r2SCAN run on delafossite CrPdO2 finished: volume = 11 Å³/atom
HSEsol run on pyrite-type MnS2 finished: volume = 18 Å³/atom; vs lab value: volume 18.76 Å³/atom (diffraction)
PBEsol run on PdGa (space group P213) finished: volume = 15 Å³/atom; vs lab value: volume 14.68 Å³/atom (295 K, diffraction)
BEEF-vdW run on orthorhombic GaDy4SbS9 (space group Aea2, no. 41) finished: volume = 22 Å³/atom; vs lab value: volume 21.73 Å³/atom (293 K, diffraction)
HSEsol run on tetragonal KBH4 finished: volume = 12 Å³/atom; vs lab value: volume 12.01 Å³/atom (diffraction)
r2SCAN run on half-Heusler SnNiTi finished: volume = 17 Å³/atom; vs lab value: volume 17.44 Å³/atom (diffraction)
LDA run on spinel Cr2ZnSe4 finished: volume = 19 Å³/atom
r2SCANh run on spinel Rh2CuS4 finished: volume = 17 Å³/atom; vs lab value: volume 16.76 Å³/atom (diffraction)
HSE06 run on Cs2NaBiCl6 (space group Fm-3m) finished: volume = 33 Å³/atom; vs lab value: volume 31.87 Å³/atom (298 K, diffraction)
revPBE run on antifluorite Mg2Ge finished: volume = 23 Å³/atom
BEEF-vdW run on rhombohedral InNaSe2 (space group R-3m, no. 166) finished: volume = 25 Å³/atom; vs lab value: volume 23.79 Å³/atom (diffraction)
RPBE run on trigonal In2Zn3S6 (space group P3m1, no. 156) finished: volume = 23 Å³/atom; vs lab value: volume 22.29 Å³/atom (diffraction)